* tetragonal CoV [I41/amd, no. 141]: r²SCAN formation energy 0.0 eV/atom
* BiRu2O6 [P-31m]: r²SCAN formation energy -1.2 eV/atom
* perovskite EuH3Pd: r²SCAN formation energy -0.6 eV/atom
* V2AlC MAX phase [P63/mmc]: r²SCAN formation energy -0.6 eV/atom; vs experiment: formation enthalpy = -188.3 kJ/mol (298 K, from measured equilibrium temperature)